When LaMo2Ge2C in P4/mmm, tetragonal is calculated with DFT (r2SCAN), the plasma frequency ωp is 3.53 eV, the Fermi-surface rms average of vF is 4.24 ×10⁵ m/s, the ρ·λ is 18.2 ×10⁻¹⁶ Ω m², the minimum plasma energy ħω_p is 3.02 eV, the maximum plasma energy ħω_p is 3.75 eV and the product of resistivity and electron mean free path along the most favourable axis is 16.6 ×10⁻¹⁶ Ω m². When the yttrium manganese germanide YMnGe3 in P63/mmc, hexagonal is calculated with DFT (r2SCAN), the volume is 18.7 Å³/atom. We ran DFT (r2SCAN) on the erbium nickel boride Er2Ni3B6 in Cmmm, orthorhombic and found that its electronic density of states at the Fermi level N(EF) is 0.33 per eV per atom. When NiGe3P4 in I-42m, tetragonal is calculated with DFT (r2SCAN), the volume is 18.8 Å³/atom. When La6NiSn2 in P-62m is calculated with DFT (r2SCAN), the shear elastic modulus is 18.9 GPa, the modulus of elasticity is 49.5 GPa, the Poisson's coefficient ν is 0.31, the calculated density is 6.66 g/cm^3, the B is 43.0 GPa and the AU is 0.31. We ran DFT (r2SCAN) on Rb2SnSi3O9 in P63/m, hexagonal and found that its energy separation between the two highest valence bands is 0.00 eV. We ran DFT (r2SCAN) on Ni6RhGe in C2/m and found that its local magnetic moment on Rh is 0.76 μ_B. We ran DFT (r2SCAN) on Zr3NiBi intermetallic in P21/m, monoclinic and found that its plasma frequency ωp is 2.25 eV, its Fermi-surface rms average of vF is 2.68 ×10⁵ m/s, its ρ·λ is 27.6 ×10⁻¹⁶ Ω m², its minimum plasma energy ħω_p is 1.64 eV, its maximum plasma energy ħω_p is 2.92 eV and its product of resistivity and electron mean free path along the most favourable axis is 17.1 ×10⁻¹⁶ Ω m². We ran r2SCAN+U on Ba2Zn2Ga2Cr7Sn2O22 in P-3m1 and found that its electronic density of states at the Fermi level N(EF) is 0.23 per eV per atom. When Li2PHSe4 in Pmn21, orthorhombic is calculated with DFT (r2SCAN), the electron effective mass mn* (density of states) is 1.2 mₑ, the CB effective density of states at room temperature is 3.3e+19 cm^-3, the energy distance from the lowest conduction band to the next is 0.00 eV, the mh is 1.2 mₑ, the mdh* is 1.2 mₑ and the Nv at room temperature is 3.5e+19 cm^-3. We ran r2SCAN+rVV10 on MgGeI4 in C2/m and found that its mdh* is 1.5 mₑ, its Nv at room temperature is 4.4e+19 cm^-3 and its energy separation between the two highest valence bands is 0.84 eV. We ran r2SCAN+rVV10 on VOTe in Pmmn, orthorhombic and found that its bulk modulus K is 54 GPa. When the niobium palladium sulfide Nb2PdS6 in C2/m, monoclinic is calculated with r2SCAN+rVV10, the Pugh's ductility index (B/G) is 1.74, the longitudinal wave velocity is 4.23 km/s, the shear sound velocity is 2.41 km/s, the Debye sound velocity vD is 2.68 km/s, the Debye temperature is 296 K and the minimum lattice thermal conductivity κ_min is 0.70 W/m·K. We ran r2SCAN+rVV10 on Ba4As2O in Cmce and found that its Pugh's ductility index (B/G) is 1.99, its longitudinal wave velocity is 3.70 km/s, its shear sound velocity is 2.03 km/s, its Debye sound velocity vD is 2.26 km/s, its Debye temperature is 211 K and its minimum lattice thermal conductivity κ_min is 0.42 W/m·K. When AgNiAuO4 in Imma is calculated with r2SCAN+U, the plasma frequency ωp is 1.43 eV, the Fermi-surface rms average of vF is 1.63 ×10⁵ m/s, the ρ·λ is 41.5 ×10⁻¹⁶ Ω m², the minimum plasma energy ħω_p is 0.67 eV, the maximum plasma energy ħω_p is 1.95 eV and the product of resistivity and electron mean free path along the most favourable axis is 22.9 ×10⁻¹⁶ Ω m². When SrCuO2I in Cmcm, orthorhombic is calculated with DFT (r2SCAN), the hole effective mass along [100] is 0.50 mₑ and the c-axis hole mass mh,c is 0.59 mₑ. We ran hybrid DFT (HSE06) on C26H24CdF2N8O10 in P-1 and found that its calculated smallest direct band-gap energy Eg,dir is 4.19 eV and its calculated E_gap with SO coupling is 4.17 eV. When HfPd12Sn3 intermetallic in P4/mmm, tetragonal is calculated with DFT (r2SCAN), the average interband ε₂ between 800 and 2500 nm is 42. We ran DFT (r2SCAN) on Ba2Zn15In2 intermetallic in R-3m, rhombohedral and found that its volume is 18.4 Å³/atom. We ran r2SCAN+U on the barium dysprosium nickel oxide BaDy2NiO5 in Immm, orthorhombic and found that its volume is 13.7 Å³/atom. Experimentally, it has a volume of 13.75 Å³/atom (diffraction). When the barium zinc gallium germanide Ba2Zn3GaGe4 in P-4m2, tetragonal is calculated with DFT (r2SCAN), the ε2^inter(3 eV) is 19 and the ε2^inter(5 eV) is 7.3. We ran DFT (r2SCAN) on ordered Ta0.5Nb0.5C in R-3m, rhombohedral and found that its principal component of the electric field gradient at the tantalum site is 0.69 ×10²¹ V/m², its (Vxx − Vyy)/Vzz at the Ta site is 0.00, its magnitude of the Ta quadrupole coupling constant is 52.7 MHz, its highest zero-field quadrupole resonance frequency of the Ta nuclei is 11.3 MHz, its principal component of the electric field gradient at the niobium site is -0.24 ×10²¹ V/m² and its (Vxx − Vyy)/Vzz at the Nb site is 0.00. We ran DFT (r2SCAN) on ErCuIn intermetallic in P-62m, hexagonal and found that its principal component of the electric field gradient at the indium site is -6.91 ×10²¹ V/m², its (Vxx − Vyy)/Vzz at the In site is 0.18, its magnitude of the In quadrupole coupling constant is 129 MHz and its highest zero-field quadrupole resonance frequency of the In nuclei is 21.4 MHz. When PuOF2 in C2/c, monoclinic is calculated with DFT (r2SCAN), the net magnetic moment μ is 1.00 μB per atom. When MnSbO4 in Cmmm, orthorhombic is calculated with hybrid DFT (HSE06), the calculated E_gap is 3.36 eV. When the lanthanum aluminum sulfide La3Al5S12 in Ia-3d, cubic is calculated with hybrid DFT (HSE06), the calculated smallest direct band-gap energy Eg,dir is 2.95 eV and the calculated E_gap with SO coupling is 2.92 eV. When Fe3P6O20 in C2221, orthorhombic is calculated with r2SCAN+U, the energy above the hull (EAH) is 47 meV atom⁻¹ and the calculated density is 2.72 g/cm^3. When Lu5Sn3O in I4/mcm is calculated with DFT (r2SCAN), the 5p-projected electron count per Sn site in the occupied bands is 3.2, the EF-referenced center of mass of the occupied Sn 5p partial DOS is -2.52 eV, the 2p-projected electron count per O site in the occupied bands is 4.8 and the EF-referenced center of mass of the occupied O 2p partial DOS is -6.45 eV. When the lithium thallium gallium selenide Li2TlGaSe4 in I-4, tetragonal is calculated with r2SCAN+rVV10, the bulk modulus K is 37 GPa. When YMgSn2 intermetallic in P4/mmm, tetragonal is calculated with DFT (r2SCAN), the elastic constant C11 is 77.2 GPa, the elastic constant C12 is 54.1 GPa, the elastic constant C13 is 43.1 GPa, the elastic constant C33 is 113 GPa, the elastic constant C44 is 24.2 GPa and the elastic constant C66 is 33.6 GPa. We ran DFT (r2SCAN) on ZrRhCu4 intermetallic in F-43m, cubic and found that its mean atoms-in-molecules (AIM) basin volume for Zr is 13.0 Å3, its mean atoms-in-molecules (AIM) basin volume for Rh is 18.5 Å3 and its mean atoms-in-molecules (AIM) basin volume for Cu is 12.0 Å3. When the calcium silver magnesium fluoride CaAg2MgF6 in P21/c, monoclinic is calculated with DFT (r2SCAN), the mean net atomic charge of Ag from Bader analysis is 0.77 e, the mean net atomic charge of Ca from Bader analysis is 1.67 e, the mean net atomic charge of Mg from Bader analysis is 1.79 e and the mean net atomic charge of F from Bader analysis is -0.84 e.